r2SCAN predicts that Ag₅FeSi₂O₈ in C2 has a magnetic moment per atom of 0.31 μB/atom.

optB86b-vdW gives CoPd₃B₂ in Fmm2 a magnetic moment per atom of 0.17 μB/atom.

revTPSS predicts that MnPtNiIn in F-43m has a magnetic moment per atom of 1.08 μB/atom.

PBE+U gives Na₅Mn₂Ni₅O₁₂ in C2 a magnetic moment per atom of 0.62 μB/atom.

PW91 gives CoZnO2 in P3m1 (remark: not the ground state) a magnetic moment per atom of 0.75 μB/atom.

PBE gives Cs2MnFeS4 in Imm2 (-2% biaxial strain in the (001) plane) (remark: not the ground state) a magnetic moment per atom of 0.54 μB/atom.

PBE+U predicts that ScMnAl₂O₆ in Pc has a magnetic moment per atom of 0.40 μB/atom.

PW91 predicts that xifengite (Fe₅Si₃) (-1% biaxial strain in the (0001) plane) has a magnetic moment per atom of 0.87 μB/atom. In experiments on unstrained Fe5Si3 (D8_8 (Mn5Si3 type), P63/mcm), the saturation moment per atom is 0.606 μB (0 K).

rev-vdW-DF2 gives MnSnCl₆ in R3 a magnetic moment per atom of 0.62 μB/atom.

PBEsol predicts that Sn₂V₄C₃Ge₃ in P3m1 (on the lattice of Sn2Si4C3Ge3) has a magnetic moment per atom of 0.43 μB/atom.

PBEsol gives μ-Nb6Co7 in R-3m (+2% biaxial strain in the (0001) plane) a magnetic moment per atom of 0.11 μB/atom.

RPBE gives C14 TiFe₂ (-2.4% biaxial strain in the (0001) plane, other dimensions held) (remark: doubtful) a magnetic moment per atom of 0.87 μB/atom.

PBE gives MnPtNi₂ in Pmm2 (-0.8% biaxial strain in the (010) plane) a magnetic moment per atom of 1.22 μB/atom.

MS2 gives CaCu5-type LaNi₅ a magnetic moment per atom of 0.32 μB/atom.

LAK gives CrMnPGe in Cm (-2% uniaxial strain along [100]) (remark: doubtful) a magnetic moment per atom of 0.00 μB/atom.

r2SCAN predicts that Mn₃AlC in Pm-3m has a magnetic moment per atom of 1.25 μB/atom. When Mn3AlC (Pm-3m) is measured, the saturation moment per atom is 0.75 μB (cubic perovskite).

LDA gives YCrO₃ in R-3c (-1% biaxial strain in the (0001) plane) a magnetic moment per atom of 0.00 μB/atom.

r2SCAN gives Mn₃SO₆ in R3 a magnetic moment per atom of 0.50 μB/atom.

HSEsol predicts that VWO₅ in Cc has a magnetic moment per atom of 0.14 μB/atom.

r2SCAN predicts that Fe₂Co₅ in I4/mmm has a magnetic moment per atom of 2.07 μB/atom.

RPBE predicts that MnCuTe₂ in P-3m1 (on the lattice of MnFeTe2) has a magnetic moment per atom of 1.02 μB/atom.

r2SCAN predicts that RuV₄TaO₁₂ in Cmmm (remark: doubtful) has a magnetic moment per atom of 0.17 μB/atom.

PBE predicts that L10 NiFe in P4/mmm (+1% biaxial strain in the (001) plane, other dimensions held) has a magnetic moment per atom of 1.65 μB/atom. Experimentally, unstrained Fe0.5Ni0.5 (alloy, Fm-3m) has a saturation moment per atom of 1.69 μB (experimental value quoted from Swartzendruber et al.).

AM05 predicts that Fe₅Rh₄Co in P4/m has a magnetic moment per atom of 2.13 μB/atom.